Simulation summary

compound; space group; case; functional; remark; result; measured
CsNaCaI4; Pnma; -; r2SCAN meta-GGA; -; bulk modulus 12 GPa; -
HfIrSn; F-43m; -; Meep, on r²SCAN; -; "contrast of the mask's dense lines 93.3 %; mask's difference in best focus between two pitches 6.5 nm"; -
Nb5Se4; I4/m; -; r2SCAN meta-GGA; -; formation energy -0.80 eV per atom; -
ordered Mg0.5Cd0.5P2; F222; -; r²SCAN+rVV10; -; bulk modulus 54 GPa; -
IrSb; P63/mmc; -; DFT (PBEsol); -; bulk modulus 181 GPa; -
disilicon dinitride oxide (Si2ON2); Cmc21; -; Boltzmann equation in the hybrid HSE06; -; "share of the lattice thermal conductivity that is tunnelling between modes at 300 K by the Boltzmann equation in HSE06 0.00 %; ratio of the best direction's lattice thermal conductivity to the worst's at 300 K by the Boltzmann equation in HSE06 1.29; lattice thermal conductivity in its worst direction at 300 K by the Boltzmann equation in HSE06 76.67 W/(m K); mean width of the phonons, as a share of their frequency, at 300 K by the Boltzmann equation in HSE06 0.40 %; mean lattice thermal conductivity in HSE06 at 300 K 91.4 W/(m K)"; -
FeThTe; F-43m; -; r2SCAN meta-GGA; -; formation energy -0.35 eV per atom; -
2H-silicon carbide; -; -; a model fitted to full electron-phonon transport (PBEsol, on bands fitted to HSE06's, with spin-orbit coupling); -; best power factor with holes, as a mean over directions, by a model fitted to full matrix elements 41 μW/(cm K²); -
Na3SnCl7; Cm; -; r²SCAN+rVV10; -; static dielectric constant 4.8; -
Na4CrSbO6; C2; -; HSE06, on the structure from r²SCAN+U, of the electrons alone, at long wavelengths; -; "birefringence 0.184; refractive index 1.805"; -
Mg2OsTcO6; R3; -; r2SCAN meta-GGA; -; net magnetic moment 0.10 μB per atom; -
Pd2Ga2Al; P-3m1; (10-10) surface; r2SCAN meta-GGA; -; surface energy 1.33 J/m²; -
Li6ZnO4; P42/nmc; -; r2SCAN meta-GGA; -; formation energy -1.94 eV per atom; -
Cd2(CN2)F2; P-3m1; wavelength: 248, thickness: 2000, diameter: 50, bias: 3, gap: HSE06, bands: semilocal; HSE06, with r²SCAN's spin-orbit correction; -; theoretical band gap in the photodiode 3.36 eV; -
Hf2Rh5PtB; P4/mmm; -; r²SCAN, Reuss's bound at 300 K; -; Reuss bulk modulus at 300 K by r2SCAN 235.6 GPa; -
Al7Sn2GeSiSb7; P3m1; -; HSE06 hybrid DFT; -; theoretical least direct gap 0.69 eV; -
ScWB3; Cmcm; -; r2SCAN meta-GGA; -; bulk modulus 263 GPa; -
Na4Sn2P2Cl3; R-3m; -; r²SCAN, from the optical spectrum; -; plasma energy of the free electrons 1.51 eV; -
CaTa2CN2; P63/mmc; spin-orbit: if heavy; Eliashberg theory (on r²SCAN's linear response, with PBEsol's spin-orbit correction); -; "superconducting temperature by isotropic Eliashberg theory 4.7 K; superconducting temperature by anisotropic Eliashberg theory in r2SCAN, with any correction for spin-orbit coupling 4.5 K; electron-phonon coupling λ 0.68; logarithmic mean energy of the phonons that couple in r2SCAN, with any correction for spin-orbit coupling 19.4 meV; Sommerfeld coefficient γ in r2SCAN, with any correction for spin-orbit coupling 3.68 mJ/(mol K²); London penetration depth without defects in r2SCAN, with any correction for spin-orbit coupling 68 nm"; -
Sc4In4N; P4/mmm; -; r2SCAN meta-GGA; -; volume 19.8 Å³ per atom; -
MgAl2SiSb4; I-42m; temperature: 300; Boltzmann equation in PET-MAD, on a structure that the potential relaxed and DFT didn't; -; "mean lattice thermal conductivity at 300 K by the Boltzmann equation in a learned potential 18.37 W/(m K); lattice thermal conductivity in its best direction at 300 K by the Boltzmann equation in a learned potential 18.87 W/(m K); lattice thermal conductivity in its worst direction at 300 K by the Boltzmann equation in a learned potential 17.36 W/(m K); ratio of the best direction's lattice thermal conductivity to the worst's at 300 K by the Boltzmann equation in a learned potential 1.09; mean lattice thermal conductivity with one isotope of each element at 300 K by the Boltzmann equation in a learned potential 18.71 W/(m K); mean width of the phonons, as a share of their frequency, at 300 K by the Boltzmann equation in a learned potential 0.40 %"; -
Cu2BeRe6Te3S8; C2/c; -; r2SCAN meta-GGA; -; "density 6.92 g/cm³; cohesive energy 4.83 eV/atom"; -
TaP; P-6m2; spin-orbit: if heavy; Ziman's formula (on r²SCAN's electron-phonon coupling, with PBEsol's spin-orbit correction); -; rise of the phonon-limited resistivity with temperature at 300 K in r2SCAN, with any correction for spin-orbit coupling 0.411 % per K; -
Na2Li2NbO4; P2/c; -; r²SCAN+rVV10, harmonic; -; "lowest optical phonon at Γ (negative if imaginary) by r2SCAN 48 cm⁻¹; highest phonon at Γ without the LO shift by r2SCAN 790 cm⁻¹; lowest phonon among the waves that double the cell (negative if imaginary) by r2SCAN 8 cm⁻¹; most imaginary phonon (negative, or 0 if there is none) by r2SCAN 0 cm⁻¹; top of the phonon spectrum by r2SCAN 790 cm⁻¹; mean phonon frequency by r2SCAN 327 cm⁻¹"; -
ordered K0.5Na0.5SbSe2; P-1; -; HSE06 hybrid DFT; -; theoretical band gap 1.74 eV; -
HfAlB4; P6/mmm; -; r2SCAN meta-GGA; -; formation energy -0.48 eV per atom; -
KFePtO4; P21/m; -; Boltzmann equation in r²SCAN+U; without scattering by spins; "ratio of the lattice thermal conductivity in r2SCAN+U at 300 K in the best direction to that in the worst 6; lattice thermal conductivity in r2SCAN+U at 300 K in the worst direction 2.60 W/(m K); mean lattice thermal conductivity at 300 K by the Boltzmann equation in r2SCAN+U 8.92 W/(m K)"; -
CaNdO2; I41/amd; -; r2SCAN meta-GGA; -; "width of the clear window above the lowest plasmon 2.39 eV; width of the hyperbolic range of photon energy 0.13 eV; chroma C* 28; lightness L* 91; redness a* -12; yellowness b* 25"; -
Ti8C6N; Fm-3m; -; r2SCAN meta-GGA; -; "density 4.87 g/cm³; energy above competing phases 32 meV/atom; cohesive energy 6.95 eV/atom; states at Fermi level 0.35 per eV per atom"; -
beta-tellurium dioxide; -; -; HSE06 hybrid DFT; -; theoretical band gap 3.44 eV; optical gap 3.7 eV (optical absorption)
ZnGe2F6; P-3; -; r2SCAN meta-GGA; -; bulk modulus 8 GPa; -
BaNiO2; Cmcm; temperature: 300; derived from AMSET without the carriers' screening of phonons (r²SCAN's bands fitted to HSE06's, with spin-orbit coupling), and from the phonons' Boltzmann equation (r²SCAN+U); -; peak figure of merit with holes at 600 K for the lattice scaled from 300 K 0.060; -